First-principles data

| crystal | symmetry | system | method | result | experimental value |
|---|---|---|---|---|---|
| half-Heusler ZrPdSn | - | -0.75% biaxial strain in the (111) plane | MACE-MPA-0 (machine-learned potential) | volume 21.6 Å³ per atom | unstrained ZrPdSn (F-43m): volume = 21.05 Å³/atom (diffraction) |
| cubic BaSnO3 | Pm-3m, cubic | - | PBE | computed minimum direct band gap 0.936 eV | smallest direct gap = 3.1 eV (cubic perovskite, single crystal, optical transmission) |